Calculated properties

Q: What does r²SCAN+U give for Rh2MnCuO5 (P-6m2)?
A: The bulk modulus B is 201 GPa.

Task: estimate the r²SCAN+U result for MnPb2O4 (P-421c).
Answer: average volume per atom 15.3 Å³ per atom
As measured, it has a volume of 14.98 Å³/atom (diffraction).

Task: estimate the r2SCAN result for ZrInMgN3 (Pm).
Answer: ρ_calc 5.88 g cm⁻³, energy relative to competing phases 93 meV atom⁻¹ and crystal binding energy relative to isolated atoms 5.04 eV per atom

Q: What does r²SCAN+U give for PtNi2O4 (Cmmm)?
A: The net magnetic moment μ is 0.00 μB/atom.